First-principles data

At the MACE-MPA-0 (machine-learned potential) level, tetragonal intermetallic Y5FeAg4 (space group P4/mmm) (remark: without LO-TO splitting) shows a highest zone-center phonon of 146 cm⁻¹. At the GGA-PBEsol level, monoclinic KPN5O2 (space group P21/c) (remark: without LO-TO splitting) shows a highest zone-center phonon of 1541 cm⁻¹. According to PET-OMat-S (machine-learned potential), monoclinic cobalt niobate (space group C2/m) (remark: without LO-TO splitting) has a highest zone-center phonon of 834 cm⁻¹. At the MACE-MPA-0+D3(BJ) (machine-learned potential) level, rhombohedral strontium telluride (Sr4Te3) (space group R-3m) (remark: without LO-TO splitting) shows a highest zone-center phonon of 143 cm⁻¹. At the HSE06 level, trigonal zinc tin telluride (Zn2SnTe3) (space group P-3m1) (remark: without LO-TO splitting) shows a highest zone-center phonon of 150 cm⁻¹. At the r2SCAN+D3(BJ) level, ScAsO3 (space group R3m) (remark: without LO-TO splitting) shows a highest zone-center phonon of 756 cm⁻¹. At the PET-OMat-S (machine-learned potential) level, cubic cesium rubidium cobalt oxide (Cs2RbCoO6) (space group Fm-3m) (remark: without LO-TO splitting) shows a highest zone-center phonon of 592 cm⁻¹. According to MACE-MPA-0 (machine-learned potential), cubic ordered FeIr2In0.75Ga0.25 (space group Pm-3m) (remark: without LO-TO splitting) has a highest zone-center phonon of 226 cm⁻¹. At the PET-OMat-S+D3(BJ) (machine-learned potential) level, rhombohedral La2S2Se (space group R-3m) (remark: without LO-TO splitting) shows a highest zone-center phonon of 248 cm⁻¹. According to PET-OMAD-S (machine-learned potential), orthorhombic intermetallic Ti6GaSn (space group Pmm2) (remark: without LO-TO splitting) has a highest zone-center phonon of 290 cm⁻¹. At the HSE06+D3 level, tetragonal carbon dioxide (space group P42/mnm) (pressure: 1.5 GPa) (remark: without LO-TO splitting) shows a highest zone-center phonon of 2435 cm⁻¹. Measurements on CO2 (alpha-CO2 (cubic), Pa-3) find a highest zone-centre phonon of 2344 cm⁻¹ (film, 65 K, infrared transmission spectroscopy). At the PET-OMAD-S (machine-learned potential) level, rhombohedral magnesium silver platinum silicide (MgAgPt3Si) (space group R3m) (remark: without LO-TO splitting) shows a highest zone-center phonon of 365 cm⁻¹. At the Stillinger-Weber (force field) level, trigonal ordered Cd0.5Hg0.5S0.5Se0.5 (space group P3m1) (-2.4% biaxial strain parallel to (0001), zero out-of-plane strain) (remark: without LO-TO splitting) shows a highest zone-center phonon of 371 cm⁻¹. At the MACE-MPA-0 (machine-learned potential) level, rhombohedral intermetallic Rh2RuAl4 (space group R3m) (remark: without LO-TO splitting) shows a highest zone-center phonon of 304 cm⁻¹. According to GGA-PBEsol, NaBeAs (space group P63/mmc) (+2% biaxial strain in the (10-10) plane, other dimensions held) (remark: without LO-TO splitting) has a highest zone-center phonon of 567 cm⁻¹. At the HSEsol level, monoclinic SRO (space group P21/m) (remark: without LO-TO splitting) shows a highest zone-center phonon of 770 cm⁻¹.